First-principles data

## trigonal KNaGe2As2 (11-20) surface (P3m1), 5.7 Å slab
r²SCAN results
surface formation energy: 0.37 J/m²

## tetragonal Nb5Cr4Al (1 1 0) surface (P4/mmm), 8.8 Å slab
PBEsol results
work function Φ: 4.64 eV

## monoclinic NaMnSi2O6 (C2/c), Sn atom occupying a Mn lattice site, 1 in every 4 substituted
r²SCAN results
remark: doubtful: the cell isn't fully relaxed
net spin magnetisation per cell: 13 Bohr magnetons
largest atomic spin magnetic moment: 4.131 Bohr magnetons

## orthorhombic Cr2TiHf2N5 (Imm2)
PBEsol+DMFT results
largest screened d-shell local moment in the paramagnetic phase: 2.546 Bohr magnetons
max. instantaneous d moment: 2.885 Bohr magnetons

## hexagonal PtTe (P6_3/mmc)
PBEsol results
average volume per atom: 21.4 A^3/atom
expt.: volume = 19.93 Å³/atom (diffraction)

## orthorhombic Zr3Pd4P4 (Immm), S atom occupying a P lattice site (8-fold site), 1 in every 12 substituted
HSE06 results
substitution energy: 0.29 eV

## monoclinic In2ZrF6 (0 1 0) surface (C2/m), 3.9 Å slab
PBEsol results
ionisation energy: 6.95 eV

## In5GaAs2Sb4 (Pm), neutral Sb interstitial, 24-atom cell
r²SCAN results
DOS within ~0.4 eV of EF: 0.408 states/eV per atom

## BaY2Ag3, (110)-oriented film, thickness ≈ 8 Å, indices referred to the ordered cell, Eu substituted for the outermost Ba
HSE06 results
work function Φ: 3.02 eV

## orthorhombic Mg2GeO4 (0 1 0) surface (Pbam), 18.0 Å slab
LDA results
electron affinity: 3.39 eV

## ZrTi2Sn2Se10, neutral Ti vacancy in a sheet, cell size N_atoms = 30
HSE06 results
remark: doubtful: the run may have ended in a false, metastable or unconverged electronic or spin state
work function Φ: 6.15 eV

## orthorhombic GaTaO4 (0 1 0) surface (Pna2_1), 9.3 Å slab
r²SCAN results
ionisation energy: 8.33 eV

## Na2AlBS4 (C2)
HSE06 results
median energy of optical transitions: 7.684 eV

## monoclinic Ba2UCu2S5 (C2/m), neutral Cu vacancy, cell size N_atoms = 30
HISS results
calculated HOMO-LUMO energy gap ΔEHL: 0.443 eV
net spin magnetisation per cell: 5 Bohr magnetons
largest atomic spin magnetic moment: 1.835 Bohr magnetons

## tetragonal Hf2NbAg (1 1 0) surface (P4/mmm), 4.8 Å slab
r²SCAN results
work function Φ: 4.10 eV

## ScTe3, neutral Te vacancy (6-fold site) in a sheet, cell size N_atoms = 32
PBEsol results
remark: doubtful
work function Φ: 4.75 eV

## tetragonal MnCu3Al4 (P4/mmm), neutral Mn vacancy, cell size N_atoms = 32
TM results
remark: doubtful
DOS within ~0.4 eV of EF: 0.368 states/eV per atom
spin polarization near EF: -15.87 %
net spin magnetisation per cell: 3.906 Bohr magnetons
largest atomic spin magnetic moment: 2.597 Bohr magnetons

## orthorhombic CaPtPb2O6 (Cmmm), neutral Ca-on-Pb antisite, 30-atom cell, μi = μi(pure element)
HSE06 results
remark: doubtful: it includes the strain energy of another functional's geometry
formation energy E_f: -2.79 eV

## monoclinic Cu2HfSe3 (P2_1/m), nanosheet, 2-layer slab
vdW-DF-C09 results
orientationally averaged effective hole mass (harmonic average): 0.468 mₑ

## tetragonal Au2Cu2SnBi (I4mm)
MACE-MPA-0 (machine-learned potential) results
ΔHf: -0.04 eV per atom

## rhombohedral Sc2Co3Pt (R-3m), neutral O interstitial defect, 24-atom cell, μi = μi(pure element)
LDA results
remark: doubtful: it includes the strain energy of another functional's geometry
formation energy E_f: -3.35 eV

## monoclinic PtPd4Bi (1 0 0) surface (C2/m), 9.3 Å slab
r2SCAN+SOC results
DOS within ~0.2 eV of EF: 0.687 states/eV per atom

## Mg3CrN4 (Pmn21), C substituting for N (site 2 of 3), 1 in 16
r²SCAN results
substitution energy: 4.00 eV

## orthorhombic NaLaHf2O6 (Imm2), neutral La-on-Hf antisite, 30-atom cell, μi = μi(pure element)
r2SCAN+D3(BJ) results
remark: doubtful: it includes the strain energy of another functional's geometry
formation energy E_f: 4.95 eV